Computed values

Compound  Symmetry  Functional  Result  experiment
α-BiB3O6  C2  r²SCAN  ΔEf -2.3 eV/atom  -
3C-silicon carbide  F-43m, cubic  r²SCAN  C66 263 GPa  -
tetragonal silver gallium sulfide  -  HSE  highest Γ-point phonon frequency including LO-TO splitting 394 cm^-1  -
Hg3AsS4Cl  P63mc  r2SCANh  cell length a 7.492 Å; lattice parameter c 9.284 Å  a = 7.451, c = 9.003 Å (hexagonal)
D022 VNi3  I4/mmm, tetragonal  DFT-LDA  V spin moment 0.00 Bohr magnetons; Ni spin moment 0.00 Bohr magnetons  -
Heusler Ni2MnIn  -  BLYP  magnetization M 1.1 μB per atom  saturation moment per atom 1.1 μB (powder, ground-state spontaneous magnetisation)
face-centered cubic iridium  -  r2SCAN, Reuss's bound at 300 K  incompressibility 366 GPa  bulk modulus 362 GPa
B1 sodium bromide  -  r2SCAN+rVV10  highest Γ-point phonon frequency including LO-TO splitting 214 cm^-1; zone-center LO phonon frequency 214 cm^-1  zone-centre LO phonon 26.2 meV (300 K)